DFT results

K2MoF6 [P-3m1, trigonal]; HSE12s; net magnetization 0.22 Bohr magnetons per atom
L12 Ni3Fe [Pm-3m, cubic], +4.5% biaxial strain in the (111) plane; MS2 (remark: doubtful: the run may have ended in a false, metastable or unconverged electronic or spin state); net magnetization 1.31 Bohr magnetons per atom [experiment: unstrained Ni3Fe (Pm-3m): saturation moment per atom 1.183 μB (magnetic induction)]
EuPt [P6_3/mmc, hexagonal]; GGA-PBEsol; net magnetization 3.44 Bohr magnetons per atom
HfTiBr6 [P-31m, trigonal], +4.5% biaxial strain in the (11-20) plane, other dimensions held; rev-vdW-DF2 (remark: doubtful: the k-mesh, or the interpolation on it, may be too coarse); net magnetization 0.07 Bohr magnetons per atom
Mn2Ge [P63/mmc], +0.75% biaxial strain in the (0001) plane; GGA-PBEsol; net magnetization 1.39 Bohr magnetons per atom
Ti [Pm-3n, cubic]; optB88-vdW; net magnetization 0.27 Bohr magnetons per atom
CoAuAgIn [I-4m2, tetragonal], at 6 GPa; LDA; net magnetization 0.00 Bohr magnetons per atom
Pt2Co3Ni2Al7 [P2/m, monoclinic], +1.5% shear strain between [010] and [100]; PBEsol+SOC; net magnetization 0.12 Bohr magnetons per atom
CoPtAg2Al4 [P4mm, tetragonal]; LDA; net magnetization 0.06 Bohr magnetons per atom
Mn3CoGa4 [P4/mmm, tetragonal], on the lattice of Mn3CoAl4; GGA-PBEsol; net magnetization 0.85 Bohr magnetons per atom
MnFe5CoGe [P2/m, monoclinic], P2/m order with 29% unlike pairs; HSE06; net magnetization 2.34 Bohr magnetons per atom
Na3CrH6 [C2/m, monoclinic], -1.5% biaxial strain in the (001) plane; mBJ; net magnetization 0.30 Bohr magnetons per atom